Computed values

Compound & Space group & lab value & Method & Mean atomic volume [Å3/atom] \\
\hline
RbScSe$_2$ & R-3m, rhombohedral & - & HSEsol & 27 \\
Mg2Ag & I4/mcm & - & r2SCAN meta-GGA & 20 \\
YbMnSi & Pnma, orthorhombic & volume = 17.87 Å³/atom (diffraction) & r2SCAN meta-GGA & 19 \\
CuCo$_3$Ru$_4$O$_{12}$ & Im-3, cubic & - & r2SCAN meta-GGA & 10 \\
Zr$_3$Sn & Pm-3m, cubic & Zr3Sn (Pm-3n): volume = 22.31 Å³/atom (diffraction) & r2SCAN meta-GGA & 22 \\
AgInOCl$_2$ & Cmcm, orthorhombic & - & r²SCAN+rVV10 & 20 \\
YBiO$_2$Br$_2$ & P4mm, tetragonal & - & r²SCAN+rVV10 & 20 \\
LiBF$_4$ & Cmcm, orthorhombic & LiBF4 (P3121): volume = 12.67 Å³/atom (200 K, diffraction) & DFT (PBE) & 11 \\
BeB$_2$ & R-3m, rhombohedral & - & DFT (PBE) & 7 \\
V$_2$N & Pnma, orthorhombic & - & r2SCAN meta-GGA & 10 \\
K5Ag2Se2Cl3 & I4/mmm & - & rev-vdW-DF2 & 29 \\
FrFeF$_3$ & C2/m, monoclinic & - & r²SCAN+U & 18 \\
MnWCl$_7$ & P1, triclinic & - & r²SCAN+rVV10 & 25 \\
KTlPbBr4 & Imma & - & r2SCAN meta-GGA & 42 \\
YCrI & P-3m1, trigonal & - & r²SCAN+rVV10 & 29 \\
ThRhGe & P-6m2, hexagonal & - & r2SCAN meta-GGA & 21 \\
Ba$_2$Mn$_2$CuP$_3$ & P6$_3$/mmc, hexagonal & - & r2SCAN meta-GGA & 23 \\
Re3Se2Br5 & R3 & - & r²SCAN+rVV10 & 30 \\
Mn$_2$F$_5$ & C2/c, monoclinic & - & r²SCAN+U & 13 \\
Ni$_3$(AsO$_4$)$_2$ & Cmce, orthorhombic & volume = 10.51 Å³/atom (diffraction) & r²SCAN+U & 11 \\
CsLiVTe$_2$ & I-4m2, tetragonal & - & DFT (PBE) & 33 \\
TaMoN & P4/nmm, tetragonal & volume = 12.34 Å³/atom (diffraction) & r2SCAN meta-GGA & 12 \\
ZrWFe & Cmcm, orthorhombic & - & DFT (PBE) & 16 \\
Zr$_2$Co$_2$Sn & P4/mbm, tetragonal & - & DFT (PBE) & 17 \\